{"formula": "ZnSbO3", "sg": "R3", "xc": "a fit to the RPA's screening (on r2SCAN's bands)", "inverse range of the dielectric screening [Å⁻¹]": 1.42}
{"formula": "alpha-gadolinium metal", "xc": "r2SCAN meta-GGA", "net spin moment [Bohr magnetons per atom]": 7.93, "expt.": "saturation moment per atom 7.63 μB (hcp)"}
{"formula": "InV7", "sg": "I4/mmm", "xc": "DFT (PBEsol)", "ρ [g/cm3]": 7.04, "ΔE vs. competing phases [meV/atom]": 59, "DOS at the Fermi level [per eV per atom]": 1.50}
{"formula": "D019 Fe3Sn", "sg": "P63/mmc", "xc": "r2SCAN meta-GGA", "net spin moment [Bohr magnetons per atom]": 2.00, "expt.": "net moment 1.7 μB/atom (at 2 K, by SQUID magnetometry, on a single crystal)"}